First-principles data

KSr₂AsI₂ (P-6m2) by GGA-PBEsol → lattice constant a 4.495 Å, lattice constant c 12.70 Å, density 4.060 g/cm³, mean distance to the nearest neighbour 3.281 Å
MnB4 (Immm), no spin by LDA → lattice constant a 2.894 Å, lattice constant b 4.567 Å, lattice constant c 5.300 Å, density 4.654 g/cm³, mean distance to the nearest neighbour 1.758 Å; vs experiment: MnB4 (monoclinic): density = 4.45 g/cm³ (theoretical density)
SnGe₃SSe₃ (Pmm2), +1.5% uniaxial strain along [001] by GGA-PBEsol → lattice constant a 3.904 Å, lattice constant b 5.635 Å, lattice constant c 8.186 Å, density 5.584 g/cm³, mean distance to the nearest neighbour 2.660 Å, shortest distance from Se to its first shell of neighbours 2.624 Å
Mn₃AlC (Pm-3m), spins ferromagnetic by GGA-PBE → lattice constant a 3.800 Å, density 6.169 g/cm³, mean distance to the nearest neighbour 2.057 Å; vs experiment: Mn3AlC (Pm-3m): a = 3.869 Å (powder, X-ray diffraction)
ordered GaSe₀.₆₂₅S₀.₃₇₅ (P3m1), -4.5% biaxial strain in the (0001) plane by PBE+D3(BJ) → lattice constant a 3.539 Å, lattice constant c 32.18 Å, density 4.989 g/cm³, mean distance to the nearest neighbour 2.381 Å, shortest distance from Ga to its first shell of neighbours 2.327 Å, longest distance from Ga to its first shell of neighbours 2.445 Å
TaNbP2 (Imm2), -1.6% biaxial strain in the (001) plane by GGA-PBE → lattice constant a 3.278 Å, lattice constant b 3.293 Å, lattice constant c 11.62 Å, density 8.892 g/cm³, mean distance to the nearest neighbour 2.522 Å, shortest distance from P to its first shell of neighbours 2.521 Å
MgSn₅O₆ (P4mm) by PBE+D3(BJ) → lattice constant a 3.864 Å, lattice constant c 13.94 Å, density 5.697 g/cm³, mean distance to the nearest neighbour 2.177 Å
Ca2Mg4AsBi3 (Cm), +2.4% uniaxial strain along [001] by GGA-PBE → lattice constant a 17.20 Å, lattice constant b 4.655 Å, lattice constant c 8.311 Å, density 4.997 g/cm³, mean distance to the nearest neighbour 2.919 Å, shortest distance from As to its first shell of neighbours 2.751 Å
CsKGe₂Br₆ (Pm) by r²SCAN → lattice constant a 6.198 Å, lattice constant b 7.502 Å, lattice constant c 8.198 Å, density 3.623 g/cm³, mean distance to the nearest neighbour 2.700 Å, β of the conventional cell 106.7 °
SnGe₂Te₃ (C2/m) by GGA-PBE → lattice constant a 22.57 Å, lattice constant b 4.341 Å, lattice constant c 7.543 Å, density 6.163 g/cm³, mean distance to the nearest neighbour 3.026 Å, β of the conventional cell 109.4 °
Ti2N2O (Cmc21), -3% uniaxial strain along [001] by GGA-PBE → lattice constant a 10.16 Å, lattice constant b 6.117 Å, lattice constant c 5.299 Å, density 2.817 g/cm³, mean distance to the nearest neighbour 1.856 Å, shortest distance from N to its first shell of neighbours 1.901 Å
La11Ni4In9 (Cmmm) by GGA-PBEsol → lattice constant a 14.87 Å, lattice constant b 22.17 Å, lattice constant c 3.781 Å, density 7.450 g/cm³, mean distance to the nearest neighbour 2.988 Å, shortest distance from In to its first shell of neighbours 2.937 Å; vs experiment: a = 15.017 Å (polycrystal, powder X-ray diffraction, on the paper's own axes)
benitoite-type BaTiSi₃O₉ by r²SCAN → lattice constant a 6.654 Å, lattice constant c 9.808 Å, density 3.650 g/cm³, mean distance to the nearest neighbour 1.723 Å, shortest distance from Ba to its first shell of neighbours 2.771 Å, longest distance from Ba to its first shell of neighbours 2.771 Å; vs experiment: a = 6.643, c = 9.757 Å (benitoite), density = 3.65 g/cm³ (benitoite, from specific gravity)
NaTl-type LiZn (Fd-3m) by GGA-PBEsol → lattice constant a 6.040 Å, density 4.360 g/cm³, mean distance to the nearest neighbour 2.615 Å; vs experiment: a = 6.209 Å
LaFe₂P₂ (I4/mmm), -0.8% biaxial strain in the (001) plane by GGA-PBE → lattice constant a 3.786 Å, lattice constant c 11.04 Å, density 6.558 g/cm³, mean distance to the nearest neighbour 2.385 Å, shortest distance from La to its first shell of neighbours 3.145 Å, longest distance from La to its first shell of neighbours 3.347 Å; vs experiment: unstrained LaFe2P2 (I4/mmm): a = 3.838, c = 11.006 Å (295 K)
TiSnS₄ (Imma) by GGA-PBE → lattice constant a 6.982 Å, lattice constant b 7.445 Å, lattice constant c 10.40 Å, density 3.623 g/cm³, mean distance to the nearest neighbour 2.482 Å